When V$_{17}$NbTi$_{10}$S$_{48}$ [C2/m, No. 12] is calculated with r²SCAN, the bulk elastic modulus is 55 GPa. We ran r²SCAN+rVV10 on AlIn$_3$Sb$_2$As$_2$ [P222$_1$, No. 17] and found that its bulk elastic modulus is 56 GPa. When epsilon-In$_2$S$_3$ is calculated with PBEsol, the bulk elastic modulus is 80 GPa. Measurements on In2S3 (I41/amd) find a bulk modulus of 57 GPa (powder, 300 K, synchrotron X-ray diffraction in a diamond anvil cell). We ran r²SCAN on Cu$_4$MgTh [F$\bar{4}$3m, No. 216] and found that its bulk elastic modulus is 108 GPa. We ran r²SCAN+rVV10 on Rb2AgVSe4 [Fddd] and found that its bulk elastic modulus is 20 GPa. When Ta$_3$Hf$_5$KSb$_4$S$_{24}$ [P312, No. 149] is calculated with r²SCAN, the bulk elastic modulus is 17 GPa. We ran r²SCAN on PtNi$_5$N$_2$ [Cmmm, No. 65] and found that its bulk elastic modulus is 233 GPa. When Tc$_2$V$_2$Ti [P4/mmm, No. 123] is calculated with r²SCAN, the bulk elastic modulus is 231 GPa. When K3La4InSe8 [R-3m] is calculated with r²SCAN+rVV10, the bulk elastic modulus is 37 GPa. We ran r²SCAN on Au$_3$La$_4$Ge [Pmm2, No. 25] and found that its bulk elastic modulus is 67 GPa. When Ti7Al3B20 [P6/mmm] is calculated with r²SCAN, the bulk elastic modulus is 237 GPa. We ran r²SCAN on CrLa$_6$O$_{12}$ [R$\bar{3}$, No. 148] and found that its bulk elastic modulus is 128 GPa. When CdNaAs$_7$O$_{18}$ [R3m, No. 160] is calculated with r²SCAN+rVV10, the bulk elastic modulus is 110 GPa. We ran r²SCAN on LiGaO2 [Fd-3m] and found that its bulk elastic modulus is 151 GPa. We ran r²SCAN on Rb$_3$Bi$_2$P$_3$O$_{12}$ [Ia$\bar{3}$d, No. 230] and found that its bulk elastic modulus is 84 GPa. When NbTaK$_2$O$_4$ [Pmma, No. 51] is calculated with r²SCAN+rVV10, the bulk elastic modulus is 162 GPa. We ran r²SCAN+rVV10 on Nb2PdSe6 [C2/m] and found that its bulk elastic modulus is 41 GPa. We ran r²SCAN on LiY4Si3 [I4/mcm] and found that its bulk elastic modulus is 71 GPa. When ScOF [R-3m] is calculated with r²SCAN+rVV10, the bulk elastic modulus is 173 GPa. When Pd$_6$Ba$_9$O$_2$ [P$\bar{6}$2m, No. 189] is calculated with r²SCAN, the bulk elastic modulus is 32 GPa. We ran PBEsol on BiInO3 [R3c] and found that its bulk elastic modulus is 102 GPa. When Sn$_2$HgLaP$_2$ [P$\bar{3}$m1, No. 164] is calculated with r²SCAN, the bulk elastic modulus is 37 GPa. We ran r²SCAN+rVV10 on TlNa$_3$F$_6$ [P2$_1$/c, No. 14] and found that its bulk elastic modulus is 45 GPa. When IrNa$_2$N [Immm, No. 71] is calculated with r²SCAN, the bulk elastic modulus is 70 GPa.